DFT results

- CuCrO2 in R-3m: rev-vdW-DF2 (remark: in its own antiferromagnetic order) net magnetic moment μ 0.00 μ_B/atom
- PbBiO2Cl in Cmcm: revPBE+D3 V/N 19.5 Å3/atom [experiment: volume 19.49 Å³/atom (diffraction)]
- CsCl-type MgLa: optB88-vdW lattice parameter a 3.946 Å [experiment: a = 3.965 Å (CsCl type, 298 K)]
- chalcopyrite AlCuSe$_{2}$ in I$\bar{4}$2d, no. 122: DFT-r2SCAN V/N 21.6 Å3/atom [experiment: volume 21.54 Å³/atom (diffraction)]
- V$_{2}$Ba$_{3}$O$_{8}$ in R$\bar{3}$m, no. 166: optB86b-vdW ΔH$_{f}$ -3.09 eV atom⁻¹
- GaGd$_{4}$SbS$_{9}$ in Aea2, no. 41: PBE0 (remark: in its own antiferromagnetic order) net magnetic moment μ 0.00 μ_B/atom
- defect chalcopyrite Ga$_{2}$HgS$_{4}$ in I$\bar{4}$, no. 82: HSEsol calculated energy band gap 2.66 eV [experiment: band gap 2.84 eV (single crystal, photoelectric measurements)]
- diopside (CaMgSi2O6) in C2/c: vdW-DF-cx V/N 11.0 Å3/atom [experiment: volume 10.98 Å³/atom (diffraction)]
- Ti3GeC2 in P63/mmc: vdW-DF-cx lattice parameter a 3.073 Å, lattice parameter c 17.713 Å [experiment: a = 3.087 Å (powder, X-ray diffraction)]
- Al$_{5}$Co$_{2}$ in P6$_{3}$/mmc, no. 194: optB86b-vdW μ$_{spin}$(Co) 0.00 μ_B
- Cs2CrO4 in Pnma: vdW-DF3-opt2 V/N 20.7 Å3/atom [experiment: volume 20.71 Å³/atom (diffraction)]
- Pt$_{2}$Si in I4/mmm, no. 139: LAK V/N 15.9 Å3/atom [experiment: volume 15.49 Å³/atom (diffraction)]